In the lab, CaZrO3 (Pm-3m) shows a volume of 12.99 Å³/atom (diffraction). Within vdW-DF-cx, cubic calcium zirconium oxide is found to have a mean atomic volume of 14 Å³/atom.
tetragonal Be4Pt4Y [P4/nmm] was studied in r2SCAN meta-GGA, where its mean atomic volume equals 13 Å³/atom.
monoclinic Fe4MnF15 [C2/c] was studied in r2SCAN+U, where its mean atomic volume equals 13 Å³/atom.
In the lab, Cu2USi2 (I4/mmm) shows a volume of 15.75 Å³/atom (diffraction). Within r2SCAN meta-GGA, tetragonal Cu2USi2 [I4/mmm] is found to have a mean atomic volume of 16 Å³/atom.
VAl [Cmmm] was studied in r2SCAN meta-GGA, where its mean atomic volume equals 15 Å³/atom.
Within r2SCAN+rVV10, rhombohedral NbAg3Se3S [R3m] is found to have a mean atomic volume of 28 Å³/atom.
As measured, K3ZnNO3Cl4 (Pnma) has a volume of 22.64 Å³/atom (293 K, diffraction). Within r2SCAN+rVV10, orthorhombic K3ZnNO3Cl4 [Pnma] is found to have a mean atomic volume of 21 Å³/atom.
rhombohedral CuK5Sb2 [R-3m] was studied in r2SCAN+rVV10, where its mean atomic volume equals 35 Å³/atom.
rhombohedral Mo5Fe3N8 [R3m] was studied in r2SCAN meta-GGA, where its mean atomic volume equals 10 Å³/atom.
Pb3HgBr6 [P-3m1] was studied in r2SCAN+rVV10, where its mean atomic volume equals 35 Å³/atom.
Within r2SCAN meta-GGA, monoclinic Zn2CaF6 [C2/m] is found to have a mean atomic volume of 14 Å³/atom.
In the lab, InNaTe2 (I4/mcm) shows a volume of 31.53 Å³/atom (diffraction). tetragonal InNaTe2 [I4/mcm] was studied in r2SCAN+rVV10, where its mean atomic volume equals 31 Å³/atom.
As measured, TiO2 (P42/mnm) has a volume of 10.39 Å³/atom (diffraction). TiO2 [I4/m] was studied in DFT (PBE), where its mean atomic volume equals 12 Å³/atom.
Within r2SCAN+U, monoclinic Co2BaCsO5 [Cm] is found to have a mean atomic volume of 17 Å³/atom.
As measured, K3ReO2C4N4 (P-1) has a volume of 19.01 Å³/atom (diffraction). Within r2SCAN meta-GGA, triclinic K3ReO2C4N4 [P-1] is found to have a mean atomic volume of 19 Å³/atom.
Within r2SCAN+rVV10, Sr3SbBr3 [Pm-3m] is found to have a mean atomic volume of 37 Å³/atom.
Within r2SCAN meta-GGA, rhombohedral AuNa5Sb2 [R-3m] is found to have a mean atomic volume of 27 Å³/atom.
tetragonal Pa4CoHo2O14 [P42/mnm] was studied in r2SCAN+U, where its mean atomic volume equals 15 Å³/atom.
Experiment gives SbO2 (Pna21) a volume of 12.81 Å³/atom (diffraction). tetragonal antimony(III,V) oxide [P42/mnm] was studied in r2SCAN meta-GGA, where its mean atomic volume equals 14 Å³/atom.
Within DFT (PBE), Cs4KGdO4 [R3] is found to have a mean atomic volume of 31 Å³/atom.
SrLa2O4 [R-3m] was studied in r2SCAN meta-GGA, where its mean atomic volume equals 17 Å³/atom.
trigonal AuAgTe2 [P-3m1] was studied in r2SCAN+rVV10, where its mean atomic volume equals 25 Å³/atom.
tetragonal Ir4Rh3V [P4/mmm] was studied in r2SCAN meta-GGA, where its mean atomic volume equals 14 Å³/atom.
In experiments on TaPt2 (Cmcm), the volume is 15.90 Å³/atom (diffraction). TaPt2 [Immm] was studied in r2SCAN meta-GGA, where its mean atomic volume equals 16 Å³/atom.